First-principles data

With r2SCAN meta-GGA, we obtain for tetragonal Ba4Zr4Al14Te [P4/mmm, #123] a bulk elastic modulus of 50 GPa.
Calculations on monoclinic Mo4FeCo3Si4 [Pm, #6] with r2SCAN meta-GGA yield a bulk elastic modulus of 259 GPa.
Calculations on Cr2GeC MAX phase [P6_3/mmc, #194] with r2SCAN meta-GGA yield a bulk elastic modulus of 95 GPa. In the lab, it shows a bulk modulus of 182 GPa (compression to 50 GPa).
With r2SCAN+U, we obtain for Ba6La3Cu6Ta3O25 [Cmmm] a bulk elastic modulus of 147 GPa.
With r2SCAN meta-GGA, we obtain for tetragonal SrCa3Cu4N4 [P-42m, #111] a bulk elastic modulus of 99 GPa.
With r2SCAN+rVV10, we obtain for tetragonal Sr2Ag2SeSF2 [P4/nmm, #129] a bulk elastic modulus of 65 GPa.
With r2SCAN meta-GGA, we obtain for tetragonal Cu4NiIn3Te8 [P-4, #81] a bulk elastic modulus of 51 GPa.
With r2SCAN+rVV10, we obtain for cubic CsCuTeS3 [P2_13, #198] a bulk elastic modulus of 6 GPa.
With r2SCAN+U+rVV10, we obtain for rhombohedral Fe2Cr3O12 [R-3, #148] a bulk elastic modulus of 29 GPa.
With r2SCAN+rVV10, we obtain for triclinic Cs6TlPb5Br18 [P-1, #2] a bulk elastic modulus of 18 GPa.
Calculations on trigonal Li11Ga4C24 [P-3m1, #164] with r2SCAN+rVV10 yield a bulk elastic modulus of 109 GPa.
Calculations on hexagonal InGaTe2 [P6_3mc, #186] with r2SCAN+rVV10 yield a bulk elastic modulus of 24 GPa.
With r2SCAN+rVV10, we obtain for GdSc22AlTe12S24 [Pm] a bulk elastic modulus of 56 GPa.
Calculations on cubic HfPdAuIn [F-43m, #216] with r2SCAN meta-GGA yield a bulk elastic modulus of 153 GPa.
Calculations on tetragonal AgCuBeSiTe4 [I-4, #82] with r2SCAN+rVV10 yield a bulk elastic modulus of 58 GPa.
Calculations on monoclinic Ba2Cu2HfTe5 [C2/m, #12] with r2SCAN meta-GGA yield a bulk elastic modulus of 38 GPa.